According to SevenNet-0 (machine-learned potential), Al6 As1 N4 P1 in No. 156 (on the lattice of Ga6N4PAs) (remark: doubtful: it relaxed to a cell whose proportions differ from the given one's by over 8%) has a bulk elastic modulus of 82 GPa.
At the HSE06 level, NpSn3 in P4/mmm shows a cell volume per atom of 26 Å³/atom. In the lab, NpSn3 (Pm-3m) shows a volume of 24.77 Å³/atom (diffraction).
At the PBEsol level, Bi1 O8 Si1 Sr1 V1 in No. 143 (remark: doubtful) shows a calculated band gap of 1.3 eV.
At the PBEsol level, Cu2 P2 Sn1 in No. 164 shows a ΔH_f of 0.0 eV per atom.